Calculated properties

Rh-Cu-In compound Rh₂CuIn₃ (Cmmm, No. 65) by LDA => calculated energy gap 0.00 eV
zirconium vanadium silicide ZrVSi (P4/nmm, No. 129), fixed NbVSi cell by HSE12 => calculated energy gap 0.00 eV
Ag2CuSbO4 (P1), on the lattice of Ag2CuAsO4 by HSE06 (remark: doubtful) => calculated energy gap 0.45 eV
molybdenum tin lead oxide Mo₂SnPbO₈ (P2₁, No. 4) by HSE06 => calculated energy gap 4.37 eV
Pb4Bi2O (I4/mmm), on the lattice of Ca4Bi2O by HSE06 => calculated energy gap 0.00 eV
Ta2AlC (R3m), on the lattice of V2AlC by r2SCAN => calculated energy gap 0.00 eV; vs lab value: unstrained Ta2AlC (211 MAX phase, P63/mmc): band gap 0 eV (a metal, no gap)
TiLi (P4/nmm) by HSE06 => calculated energy gap 0.00 eV
tetragonal perovskite KNbO₃ by sX-LDA => calculated energy gap 2.75 eV
scandium copper gallium oxide ScCu₃Ga₂O₆ (P3̄m1, No. 164) by rev-vdW-DF2 => calculated energy gap 1.07 eV
Hf₃Te₂SH₃Br₃ (Cm, No. 8) by HSE06+D3 => calculated energy gap 2.48 eV
bismuth niobium oxide BiNbO₄ (Cmc2₁, No. 36) by HSE06 => calculated energy gap 3.63 eV; vs lab value: BiNbO4 (Pnna): band gap 3.08 eV (powder, diffuse reflectance)
SnHfSiGeO7 (P1), -2.4% uniaxial strain along [001] by HSE06 => calculated energy gap 4.13 eV
CdHg4Se4Te (Imm2) by r2SCAN => calculated energy gap 0.00 eV
MgHg6Se5Te2 (R3m) by optPBE-vdW => calculated energy gap 0.00 eV
Hg3ZnTe4 (R3m) by HSE06 => calculated energy gap 0.29 eV
InGaSTe₂ (Cc, No. 9), biaxially strained by -0.5% in the (001) plane by TPSSh => calculated energy gap 2.00 eV
titanium tin selenide TiSnSe₄ (C2/m, No. 12) by LDA => calculated energy gap 0.00 eV
vanadium molybdenum oxide V₂MoO₈ (Cmm2, No. 35), -1% [001] uniaxial strain by PBEsol => calculated energy gap 0.77 eV
yttrium aluminum oxide YAlO₃ (P6₃cm, No. 185) by r2SCAN => calculated energy gap 4.70 eV
BAl₃SbAs₃ (P3m1, No. 156) by r2SCAN => calculated energy gap 0.00 eV
trigonal AgC₂N₃ (P3₁21, No. 152), sheared by +6.75% between the [0001] and [112̄0] axes by WC => calculated energy gap 3.09 eV
lithium platinum hydride Li₂PtH₆ (Fm3̄m, No. 225) by TPSSh => calculated energy gap 3.84 eV
CdCN2 (R-3m), +3.6% shear strain between [11-20] and [1-100] by DSH => calculated energy gap 4.45 eV
Mg-Cu-Zn compound MgCuZn (Pm, No. 6) by r2SCAN => calculated energy gap 0.00 eV